| crystal | space group | system | functional | remark | result | measured |
|---|---|---|---|---|---|---|
| orthorhombic CdCu2O3 | Pmmn | - | MACE-MPA-0 (machine-learned potential) | - | formation energy -0.82 eV atom⁻¹ | - |
| tetragonal NiV | I41/amd | - | r²SCAN+rVV10 | - | formation energy -0.11 eV atom⁻¹ | - |
| PbSrPBr | R3m | - | HSE06+BSE | - | median optical transition energy 3.966 eV | - |
| tetragonal Co3Fe2IrTi6 | I4mm | - | r2SCAN meta-GGA | doubtful | total magnetic moment per atom 0.29 μ_B/atom | - |
| trigonal Se8Ta2VW | P3m1 | - | r²SCAN+rVV10 | - | cell volume per atom 21.6 Å^3/atom | - |
| tetragonal As2In3KSe2 | P-4m2 | - | PET-MAD-S 1.6 (machine-learned potential) | - | lowest ω_opt(Γ) (< 0 if imaginary) 26.66 cm-1 | - |
| triclinic C7H6N4S | P-1 | P = 1.5 GPa | r²SCAN+D3(BJ) | - | length of lattice vector a 3.650 Å; lattice parameter b 8.419 Å; unit-cell parameter c 11.43 Å; density 1.700 g/cm3; avg. NN distance rNN 1.227 Å; distance from carbon to the closest atom in its first coordination shell 1.086 Å | - |
| NbRu3 | I4/mmm | - | r2SCAN meta-GGA | - | formation energy -0.10 eV atom⁻¹ | - |
| Ba2CuAg3O4 | C2/m | +1.2% biaxial strain in the (001) plane | CHGNet 0.3.0 (machine-learned potential) | - | cell volume per atom 19.2 Å^3/atom | - |
| NaClF6 | R-3 | - | DD-r²SCANH | - | calculated Eg (direct) 6.251 eV; median optical transition energy 9.980 eV | - |
| tetragonal MgO3Ti | P4mm | - | DFT (PBEsol) | without LO-TO splitting | highest phonon wavenumber at q = 0 (without LO–TO splitting) 808 cm-1 | MgO3Ti (R-3): highest zone-centre phonon = 714 cm⁻¹ (powder, 293 K, Raman spectroscopy) |
| orthorhombic BaCsI3 | Cmcm | - | DFT (PBEsol) | - | formation energy -1.88 eV atom⁻¹ | - |